DFT results

In experiments on CaMnBi2 (P4/nmm), the ordered moment is 3.68 μB (single crystal, for Mn, 50 K, single-crystal neutron diffraction). At the PBE level, CaMnBi2 (P4/nmm, #129) (remark: not the ground state) shows a density of states within about 0.2 eV of the Fermi level of 0.624 states/eV per atom, a spin polarisation near the Fermi level of -8.82 % and a largest spin moment on one atom of 3.509 μB.